Simulation summary

DFT-r2SCAN gives Hg substituting for Al (Hg_Al) in V2AlC MAX phase [P6_3/mmc] (1/8 substitution) (remark: doubtful) a ΔE_sub of 1.38 eV.
r2SCAN+rVV10 predicts that a neutral O interstitial in Ti2MoSi6 [C222] (36-atom cell) has a density of states within about 0.4 eV of the Fermi energy of 0.293 states/eV per atom.
DFT (LDA) predicts that the neutral B interstitial (B_i) in TaNbC2 [P-6m2] (48-atom supercell) has a maximum change in position of a host atom of 0.512 angstrom.
DFT-PBE gives the (11-20) surface of wurtzite InN [P63mc] (3.6 Å film) an ionization potential (IP) of 5.46 eV.
DFT-PBEsol predicts that the (100) surface of In3P2As [Imm2] (8.4 Å film) has a surface formation energy of 0.62 J/m2.
HSE06@PBE gives Ga substituting for Li (Ga_Li) in Li3NbS4 [P-43m] (doped with 4.17% gallium) (remark: doubtful) a calculated largest spacing between adjacent energy levels near the Fermi level of 2.107 eV.
DFT-HSE06 gives MgZnF4 [P-42_1m] a calculated electronic band gap of 7.10 eV.
HSE06@PBE gives BN [P-6m2] a calculated electronic band gap of 5.68 eV. When BN (P-6m2) is measured, the optical gap is 6.04 eV (deep-UV cryogenic micro-photoluminescence of the exciton).
PBE+D3(BJ) gives TaMoSe2S2 [Cm] an average interlayer spacing of 6.022 angstrom.
DFT-PBE gives the (11-20) GaAl3AsSb3 surface [R3m] (8.6-Å-thick slab) a mean nearest-neighbor separation of 2.600 angstrom, a film thickness measured between the outermost atomic centers of 7.267 angstrom and a shortest interatomic distance d_min of 2.450 angstrom.
DFT-PBE gives Ga substituting for Zn (Ga_Zn) in ZnSiAs2 [R3m] (doped with 7.69% gallium) a cell parameter a of 4.014 angstrom, a length of lattice vector c of 19.45 angstrom, an average distance from the impurity site to the 4 nearest atoms of 2.466 angstrom and a relative change in volume per atom of 0.310 %.
DFT-PBE gives Sc3In2GaN6 [C2/m] an excess enthalpy over a mechanical mixture of P4/mmm ScGaN2 and P4/mmm ScInN2 of 3.189 meV per atom and an orientationally averaged effective hole mass (harmonic average) of 0.617 mₑ.
LAK gives SnGeSi4 [Cm] (remark: doubtful: it includes the strain energy of another functional's geometry) an E_f of 0.23 eV atom⁻¹.
DFT (LDA) predicts that Bi substituting for Te (Bi_Te) (site 5 of 5) in CuSb2GaTe5 [P3m1] (1/20 substitution) has a density of states within about 0.4 eV of the Fermi energy of 0.385 states/eV per atom.
SevenNet-0+D3(BJ) (machine-learned potential) gives Sr2CaGa3Ge3H3 [R3] an E_f of -0.53 eV atom⁻¹.
PET-MAD-S 1.6+D3(BJ) (machine-learned potential) predicts that the (001) Al2SiO5 surface [Cmcm] (13.6-Å-thick slab) has a surface formation energy of 1.86 J/m2.
DFT-PBEsol gives the (010) surface of WMn [Cmmm] (8.6 Å film) a vacuum work function of 4.87 eV.
PET-MAD-S 1.6 (machine-learned potential) gives the (010) HfZrTiN3 surface [Imm2] (9.0-Å-thick slab) a surface formation energy of 1.36 J/m2.
PW91 predicts that a neutral S interstitial in WSn3S8 [R-3m] (24-atom cell, from the pure elements) (remark: doubtful: it includes the strain energy of another functional's geometry) has a formation energy of 0.47 eV.
DFT-PBE gives pyrochlore Ca2Nb2O7 a calculated largest spacing between adjacent energy levels near the Fermi level of 1.606 eV and a calculated ε(lowest unoccupied) − ε(highest occupied) of 1.606 eV. Experiment gives Ca2Nb2O7 (phase not stated) a band gap of 4.3 eV (powder).
DFT-r2SCAN predicts that P substituting for C (P_C) (site 2 of 6) in SnSi5C6 [P3m1] (1/24 substitution) (remark: doubtful) has a total magnetic moment per cell of 0.250 Bohr magnetons and a highest spin moment of any atom of 0.007 Bohr magnetons.
SevenNet-l3i5 (machine-learned potential) predicts that the (101) surface of CuO [P42/mmc] (10.1 Å film) has a surface formation energy of 0.60 J/m2.
DFT-PBE predicts that the (100) In4GaSb5 surface [I-4m2] (9.3-Å-thick slab) has a conduction band minimum below the vacuum level of 4.03 eV.
MACE-MPA-0 (machine-learned potential) gives ScInAlN3 [Imm2] a volume per atom of 11.0 Å^3/atom.
DFT-r2SCAN predicts that the (11-20) surface of MnZnS2 [P3m1] (3.8 Å film) (remark: not the ground state) has a total magnetic moment per atom of 1.25 Bohr magnetons per atom.
r2SCAN+D3(BJ)-ATM gives Sb substituting for As (Sb_As) (site 2 of 5) in In6PAs5 [P3m1] (1/20 substitution) a ΔE_sub of 0.55 eV.
DFT (LDA) predicts that a neutral Te-site vacancy (V_Te) in TeSO6 [R-3] (32-atom supercell) has a total magnetic moment per cell of 6 Bohr magnetons and a highest spin moment of any atom of 0.389 Bohr magnetons.
DFT (LDA) predicts that a two-dimensional crystal of Bi3SbTe3Se3 has a ΔE_mix vs. isostructural 2D Bi3SbTe6 and 2D Bi3SbSe6 of 14.29 meV per atom.
DFT-PBE gives rh-In2O3 a volume per atom of 13.2 Å^3/atom. Measurements on it find a volume of 12.61 Å³/atom (diffraction).
DFT-PBEsol gives double perovskite LiSr2ReO6 [I4/m] an ε_s of 23.1.
DFT-PBE gives the (100) WGeSi surface [I4mm] (8.2-Å-thick slab) a vacuum work function of 4.82 eV.
DFT-PBE predicts that Nb substituting for Ta in Ta [Im-3m] (1 in 32) has a density of states within about 0.4 eV of the Fermi energy of 1.247 states/eV per atom.